Calculated properties

formula  symmetry  system  method  mean atomic volume [Å³/atom]  experiment
B₅N₃P₂  #8  -  DFT-HSE06  10  -
TiRu₂Nb  #225  -  AM05+SOC  15  -
BiLi₂CsBr₆  #148  (10-10) biaxial strain, ε = +1%  SevenNet-0 (machine-learned potential)  39  -
GaSbAs2  R-3m  -  SOGGA  21  -
BiNiHf  #216  -  DFT-PBEsol  20  -
Sc2HfInC  P4/mmm  -  PET-OMat-S (machine-learned potential)  19  -
B20 MnSi  P213  +1.5% biaxial strain in the (001) plane  DFT-PBEsol  11  unstrained MnSi (P213): volume = 11.82 Å³/atom (diffraction)
AlB₂N₃  #8  (001) biaxial strain, ε = -1%  rev-vdW-DF2  9  -